compound, space group, theory, calculated band-gap energy [eV], observed
KLaF4, I41/amd, HSE06, 9.3, -
Cd1 Rb1 Sb1, P-6m2, HSE06, 0.6, -
ordered Cs0.25Rb0.5K0.25S, P3m1, GW (G₀W₀@HSE06), 4.2, -
GdBi2I4Br, P21/m, HSE06, 1.8, -
LiMn2O4, Fd-3m, PBE, 0.0, band gap = 1.2 eV
ordered CsMgI2.5Br0.5, I4/mmm, rev-vdW-DF2, 1.3, -
Na2SnTeO6, R3, r2SCAN, 3.4, -
Na3MoCl6, P63/mcm, HSE06, 3.8, -
vacancy-ordered double perovskite rubidium hexachlorostannate, -, DD-RSH-CAM with spin-orbit coupling, 6.0, "optical gap = 4.42 eV (powder, diffuse reflectance)"
OsO3 (osmium trioxide), Pm-3m, r2SCAN, 0.0, -
Ag1 F5 Fe1, P-1, HSE06, 2.3, -
Y2Cu2TeSe3, Cm, HSE06, 1.8, -
Ca3Bi, P63/mmc, PBE, 0.0, -
Cs12Cr5O16F7, C2, r²SCAN+U, 2.4, -
Co1 Li5 N2, P6/mmm, r2SCAN, 0.0, -
CaB2O4 (calcium metaborate), Ama2, r2SCAN, 7.2, -
Ba1 Br4 Zn1, I41/a, G0W0 with spin-orbit coupling, 6.1, -
Os1 Ta4 Te2 W1, P4mm, r²SCAN+rVV10, 0.0, -
As2 Na1 Si2, C2/m, r2SCAN, 0.7, -
Lu1 Pt2, P63/mmc, PBE, 0.0, -
KAsF6 (potassium hexafluoroarsenate), Fm-3m, PBE0, 9.2, -
Ag1 Cu1 F6 K2, R3, r2SCAN, 1.0, -
NaLi2PO4, Cmc21, HSE06, 7.1, -
F4 Mg1 Tl2, I4/mmm, HSE06, 4.7, -